* YZnSn (space group P63/mmc), Pb substituting for Sn, 1 in 12: r²SCAN cell length a 4.458 Å, c-axis length 16.19 Å, average bond length at the dopant site (3 nearest neighbors) 2.734 Å, volume change per atom 0.320 %
* Fe3Pt (space group I4/mmm, no. 139): MACE-MPA-0 (machine-learned potential) (remark: doubtful: it relaxed to a cell whose proportions differ from the given one's by over 8%) average volume per atom 13 Å³/atom; vs measured: Fe3Pt (Pm-3m): volume = 14.49 Å³/atom (diffraction)
* ZnHg5Te6 (space group P31m, no. 157): r²SCAN energy relative to the composition-weighted average of ZnTe and HgTe in their P63mc forms 4.447 meV atom⁻¹
* HfRhGe (space group P31m): r²SCAN cell length a 6.574 Å, c-axis length 3.920 Å
* SnPS3 (space group P21/c, no. 14): r²SCAN cell length a 6.572 Å, unit cell dimension b 7.650 Å, c-axis length 11.52 Å
* VWGeSi3 (space group P4mm, no. 99): GGA-PBEsol lowest Γ-point phonon frequency excluding acoustic modes (imaginary reported as negative) 177.3 cm^-1
* TaCo2B4 (space group Immm, no. 71): r²SCAN DOS near EF (about ±0.2 eV) 0.259 states/eV per atom
* TiVZn6 (space group P-6m2, no. 187): r2SCAN+D3(BJ) DOS near EF (about ±0.4 eV) 0.561 states/eV per atom
* Sc2FePt, (110) film, about 11 Å thick: r²SCAN calculated bandgap 0.0 eV
* Ta5C2N3 (space group Cm, no. 8), neutral Ta vacancy (site 1 of 5), 30-atom host supercell, chemical potentials taken from the elemental phases: r²SCAN ΔEf 3.8 eV
* Pd5Ni(10-10) surface (space group R32, no. 155), film thickness 8.1 Å: r²SCAN total magnetic moment per atom 0.5 μB/atom
* Ga6S6TeSe2 (space group C2/m): HSE06+D3(BJ) calculated bandgap 0.0 eV